Simulation summary

## Ba₂S₃ (I4₁md)
MACE-MPA-0 (machine-learned potential) results
energy of formation: -1.64 eV per atom

## CdSnO₃ (R32), +1.5% biaxial strain in the (11-20) plane
PBE results
strain normal to the (11-20) plane: -1.516 %

## Na₂TaNbO₆ (P4mm)
PBE results
lattice constant a: 3.959 Å
lattice constant c: 8.087 Å
density: 5.448 g/cm³
mean distance to the nearest neighbour: 2.068 Å

## CuPt-ordered In₂PAs, +0.5% uniaxial strain along [0001]
PBE+D3(BJ) results
volume: 27.4 Å³ per atom

## tetragonal SrZrO₃ (I4/mcm), +0.8% uniaxial strain along [001]
BLYP results
mean electron mass: 0.71 electron masses

## 2H-WSe2 (P63/mmc), -2% biaxial strain in the (0001) plane
GFN1-xTB (tight binding) results
volume: 18.2 Å³ per atom
experiment: unstrained WSe2 (P63/mmc): volume 20.26 Å³/atom (diffraction)

## Fe (Fm-3m)
PBE results
remark: doubtful
bulk modulus: 285 GPa
experiment: Fe (bcc, Im-3m): bulk modulus 168.3 GPa

## TlAlF₄ (P4/mmm)
PBEsol results
theoretical band gap: 4.15 eV

## Li₂GaAlO₄ (C222₁), +2% biaxial strain in the (001) plane
HSE06@PBE results
theoretical band gap: 5.39 eV

## La₂Au₄AgSn (R3̄m)
MACE-MPA-0 (machine-learned potential) results
elastic constant C44: 8.65 GPa

## hexagonal WO₃ (P6/mmm), +4.5% shear strain between [11-20] and [1-100]
HSE06@PBE results
theoretical band gap: 2.12 eV
experiment: WO3 (P6/mmm): band gap 2.81 eV (nanostructure, UV-vis diffuse reflectance)

## YBiO₄ (I4₁/amd)
PBE results
shear modulus (Hill average): 22.47 GPa
Young's modulus (Hill average): 63.02 GPa
elastic constant C11: 169.4 GPa
elastic constant C12: 45.69 GPa
elastic constant C13: 79.52 GPa

## LiCuIn₂Se₄ (I4̄), -1% biaxial strain in the (001) plane
PBEsol results
lattice constant a: 5.772 Å
lattice constant c: 11.86 Å
density: 5.176 g/cm³
mean distance to the nearest neighbour: 2.461 Å
shortest distance from In to its first shell of neighbours: 2.599 Å
longest distance from In to its first shell of neighbours: 2.601 Å

## LiCl (P63mc), +0.8% uniaxial strain along [0001]
PBE results
volume: 21.0 Å³ per atom
experiment: unstrained LiCl (Fm-3m): volume 17.00 Å³/atom (diffraction)

## Ba₂HfZrO₆ (P4/mmm), on the lattice of Pb2HfZrO6
r2SCAN results
mean distance to the nearest neighbour: 2.239 Å
mean distance from the Ba site to its 4 nearest neighbours: 2.917 Å

## CoPdMn (I4mm)
MACE-MPA-0 (machine-learned potential) results
remark: not the ground state; doubtful: it relaxed to a cell whose proportions differ from the given one's by over 8%
energy of formation: 0.02 eV per atom

## CuAl₃ (C2/m), on the lattice of AgAl3
LDA results
density of states within about 0.2 eV of the Fermi level: 0.366 states/eV per atom

## AuAg2Br3 (Cmcm), on the lattice of AuAg2Cl3
vdW-DF-C09 results
theoretical band gap: 0.15 eV

## NbF₅ (I4/m)
GW (G0W0 from PBEsol) results
theoretical band gap: 8.09 eV

## CuCo₂ (C2/m)
PET-OMat-S (machine-learned potential) results
shear modulus (Hill average): 75.83 GPa
Young's modulus (Hill average): 199.0 GPa
Poisson's ratio (Hill average): 0.312
longitudinal speed of sound in a polycrystal: 5.558 km/s
transverse speed of sound in a polycrystal: 2.904 km/s
elastic Debye temperature: 432.7 K

## KCoO₂ (Cmme), +1% biaxial strain in the (110) plane
PET-OMat-S (machine-learned potential) results
volume: 15.1 Å³ per atom
experiment: unstrained KCoO2 (P4/nmm): volume 14.36 Å³/atom (diffraction)

## SrNbSbS₆ (P312)
PBEsol results
volume: 24.8 Å³ per atom

## Ge₅SiC₂ (R3m), +2% biaxial strain in the (0001) plane
AM05 results
density of states within about 0.2 eV of the Fermi level: 0.059 states/eV per atom
energy relative to the unstrained cell: 7.605 meV/atom
mean in-plane stress, positive in tension: 3.578 GPa

## Zn3SeTe2 (Cmc21), +4.5% biaxial strain in the (001) plane
PBE+D3 results
theoretical band gap: 0.86 eV

## AlBN2 (Cm)
GW (G0W0 from PBE) results
theoretical smallest direct gap: 4.007 eV

## AgCuHgI₄ (P222), +1% biaxial strain in the (001) plane
PBE results
energy relative to the unstrained cell: 0.435 meV/atom
mean in-plane stress, positive in tension: 0.207 GPa

## Mo2TaNbO8 (Cmm2), -1.5% biaxial strain in the (001) plane
LDA results
lattice constant a: 6.771 Å
lattice constant b: 6.784 Å
lattice constant c: 5.760 Å
density: 7.453 g/cm³
mean distance to the nearest neighbour: 1.962 Å
shortest distance from O to its first shell of neighbours: 1.909 Å

## KNa₂NiF₅ (P4/mbm)
PBE+U results
volume: 14.4 Å³ per atom

## ZrSnSSe3, sheet, +3.6% uniaxial strain along a shortest lattice vector
PBE results
transverse strain in the plane: -1.512 %

## CsLiMoO₄ (Cm)
PBEsol results
theoretical smallest direct gap: 3.997 eV
experiment: CsLiMoO4 (F-43m): optical gap 4.2 eV (single crystal, optical absorption edge)

## MnFeCo3Ni3 (P-4m2), at 6 GPa
MEAM (force field) results
volume: 11.0 Å³ per atom

## AgSbSSe (P2₁/m)
PBEsol results
mean distance from the Sb site to its 6 nearest neighbours: 2.817 Å